First-principles data

PbHgSTe (R3m) / PET-OMAD-S (machine-learned potential) / ΔEf: -0.2 eV/atom
HgBe2S2Se (Imm2) / SevenNet-0+D3(BJ) (machine-learned potential) / ΔEf: -0.7 eV/atom
Ta2Na2P3Cl3 (Amm2) / PET-OMat-S (machine-learned potential) / ΔEf: -0.6 eV/atom
CuNi2Co (C2/m) / PET-OMat-S (machine-learned potential) / ΔEf: 0.1 eV/atom
β-V2N (P-31m) / PBEsol / ΔEf: -1.1 eV/atom; vs lab value: formation enthalpy = -264.5 kJ/mol (298 K)
PdPtSbNa (P3m1) / PET-MAD-S 1.6 (machine-learned potential) / ΔEf: -0.2 eV/atom
InBNSb (Cm) / PET-OMat-S (machine-learned potential) (remark: doubtful: it includes the strain energy of another functional's geometry) / ΔEf: 0.4 eV/atom
HfAl2SrO6 (R32) / LDA (remark: doubtful: it includes the strain energy of another functional's geometry) / ΔEf: -3.5 eV/atom
Sc2PCl3 (P4/mmm) / PW91 / ΔEf: -1.7 eV/atom
PtSb (Fm-3m) / LAK / ΔEf: -0.3 eV/atom; vs lab value: PtSb (P63/mmc): formation enthalpy = -105 kJ/mol (298.15 K, direct synthesis calorimetry)
Zn2HgS3 (P3m1) / PBEsol / ΔEf: -0.6 eV/atom
PbLi2GeTe4 (I-4) / r2SCAN (remark: doubtful: it includes the strain energy of another functional's geometry) / ΔEf: -0.5 eV/atom
Ta5AlSiC3 (R3m) / PBEsol / ΔEf: -0.6 eV/atom
HgKCl3 (Pm-3m) / r2SCAN / ΔEf: -1.3 eV/atom; vs lab value: HgKCl3 (phase not stated): formation enthalpy = -671.1 kJ/mol
In2AlN3 (P-3m1) / PET-OMAD-S (machine-learned potential) / ΔEf: -0.2 eV/atom
InGa3AsSb3 (R3m) / PBE / ΔEf: -0.2 eV/atom
Na6GeTe (Pmmm) / PBEsol / ΔEf: -0.2 eV/atom
ordered Mg2Sn0.5Si0.5O4 (F-43m) / PBE / ΔEf: -2.5 eV/atom
Ge2Sc2Te5 (Cm) / r2SCAN (remark: doubtful: it includes the strain energy of another functional's geometry) / ΔEf: -0.8 eV/atom
AlYO3 (R-3c) / PBEsol (remark: doubtful: it includes the strain energy of another functional's geometry) / ΔEf: -3.5 eV/atom; vs lab value: AlYO3 (perovskite, Pnma): formation enthalpy = -1813.4 kJ/mol (298 K)
ordered In0.25Ga0.75Te (P3m1) / r²SCAN+D3(BJ) (remark: doubtful: it includes the strain energy of another functional's geometry) / ΔEf: -0.4 eV/atom
Sn2GeC2 (Imm2) / PBEsol / ΔEf: 0.7 eV/atom
Bi2S2Te (I41md) / PBE / ΔEf: -0.1 eV/atom
SrCsBr3 (Pnma) / MACE-MPA-0 (machine-learned potential) / ΔEf: -2.2 eV/atom